DFT results

[GW (G0W0 from PBE)] NbYO₄ (space group P4̄m2, tetragonal): calculated smallest valence-to-conduction band gap at the same k-point = 3.213 eV [measured: NbYO4 (C2/c): band gap = 4.4 eV (transmittance)]
[PBEsol0] CrIn₂O₆ (space group P3̄1m, trigonal): calculated smallest valence-to-conduction band gap at the same k-point = 2.374 eV
[DFT-LDA] AlIn₂Sb₃ (space group P3m1, trigonal) (remark: doubtful: the gap is so narrow that the bands may be crossed or inverted): calculated smallest valence-to-conduction band gap at the same k-point = 0.078 eV
[WC] AlBN2 (space group R3m), +2% biaxial strain in the (0001) plane, other dimensions held: calculated smallest valence-to-conduction band gap at the same k-point = 3.933 eV
[PBE0@PBE] Al₂GaInO₆ (space group Cm, monoclinic), +0.75% (010) biaxial strain: calculated smallest valence-to-conduction band gap at the same k-point = 5.250 eV
[GW (G0W0 from PBE)] hexagonal LiO (space group P6₃/mmc, hexagonal), ε_biax = +1.5% in the (0001) plane, all other strains zero: calculated smallest valence-to-conduction band gap at the same k-point = 5.344 eV [measured: unstrained LiO (P63/mmc): optical gap = 3.0 eV (powder, 295 K, UV/Vis diffuse reflectance)]
[HSE06 hybrid DFT] ordered Ga₀.₅Al₀.₅Sb (space group Cm, monoclinic): calculated smallest valence-to-conduction band gap at the same k-point = 1.145 eV
[HSE06@PBE] Mg3Zn5O8 (space group P3m1), +1.5% shear strain between [11-20] and [0001]: calculated smallest valence-to-conduction band gap at the same k-point = 3.140 eV
[PBE0@PBE] ZrC (space group P6₃mc, hexagonal), initial space group P63mc, form 1: calculated smallest valence-to-conduction band gap at the same k-point = 1.948 eV
[mBJ] B₃PAs₂ (space group Imm2, orthorhombic), +2.4% (100) biaxial strain: calculated smallest valence-to-conduction band gap at the same k-point = 2.220 eV
[DFT (PBEsol)] CuRhCs₄C₄ (space group P3̄m1, trigonal): calculated smallest valence-to-conduction band gap at the same k-point = 0.995 eV
[HSE06@PBE] ordered In₀.₅Al₀.₅P (space group P4̄m2, tetragonal): calculated smallest valence-to-conduction band gap at the same k-point = 2.311 eV [measured: In0.5Al0.5P (alloy, F-43m): smallest direct gap = 2.69 eV (film, 5 K)]